At the DFT (PBE) level, CuNa₂Ge₂O₆ (P2₁/c, #14) shows a largest local magnetic moment (spin contribution) of 0.581 μB.
According to HSE03, CaMnTe₂ (calcium manganese telluride) (C2/m, #12) has a largest local magnetic moment (spin contribution) of 4.483 μB.
At the DFT (r2SCAN) level, cubic MnKF₃ shows a largest local magnetic moment (spin contribution) of 4.580 μB. Experimentally, it has an ordered moment of 5 μB (perovskite, for Mn).
At the hybrid DFT (HSE06) level, Sr2TiRuO6 (P4/mmm) (remark: doubtful: a missing or small moment may come from starting with too little spin, or none) shows a largest local magnetic moment (spin contribution) of 0.095 μB.
According to AM05, H₄CoO₂BrCl (Cm, #8) (ferromagnetic (010) planes stacked antiferromagnetically) has a largest local magnetic moment (spin contribution) of 2.410 μB.
At the PBE+U level, Ba₂FeHg₂F₁₀ (barium iron mercury fluoride) (C2/m, #12) shows a largest local magnetic moment (spin contribution) of 3.780 μB.
At the PBE+U level, CaMn₂Ta₂O₉ (calcium manganese tantalum oxide) (Cmc2₁, #36) shows a largest local magnetic moment (spin contribution) of 3.940 μB.
At the PBE+U level, Ba3Cr2SnO9 (P63mc) shows a largest local magnetic moment (spin contribution) of 2.860 μB.
At the DFT (PBE) level, intermetallic ScNi₂Al₁₀ (Cmcm, #63) shows a largest local magnetic moment (spin contribution) of 0.000 μB.
At the PBEsol0 level, Ni₂GeO₄ (Fd3̄m, #227) (biaxially strained by +1.5% in the (001) plane, cell otherwise fixed) shows a largest local magnetic moment (spin contribution) of 1.708 μB. Experiment gives unstrained Ni2GeO4 (cubic, Fd-3m) an ordered moment of 2.2 μB (for Ni, 4.2 K).
According to r2SCAN+D3(BJ)-ATM, Na₄CuPdF₈ (sodium copper palladium fluoride) (P1̄, #2) (+2.4% biaxial strain parallel to (001)) has a largest local magnetic moment (spin contribution) of 0.760 μB.
At the PBE+U level, Rb₂K₂Cr₂O₅ (rubidium potassium chromium oxide) (P2₁/c, #14) shows a largest local magnetic moment (spin contribution) of 2.950 μB.
According to DFT-LDA, Rb₂MnSe₂ (rubidium manganese selenide) (Ibam, #72) ([010], [100] shear strain component = +5.4%) has a largest local magnetic moment (spin contribution) of 4.624 μB.
At the DFT (PBEsol) level, double perovskite MoNiSr₂O₆ (I4/m, #87) shows a largest local magnetic moment (spin contribution) of 1.543 μB. Experimentally, it has an ordered moment of 1.92 μB (for Ni, 2 K, neutron powder diffraction).
At the PBE+U level, Li2CrGeO5 (Pmn21) shows a largest local magnetic moment (spin contribution) of 2.100 μB.
According to DFT (PBE), MoReS3Se (P3m1) (+3.6% biaxial strain in the (0001) plane) has a largest local magnetic moment (spin contribution) of 0.482 μB.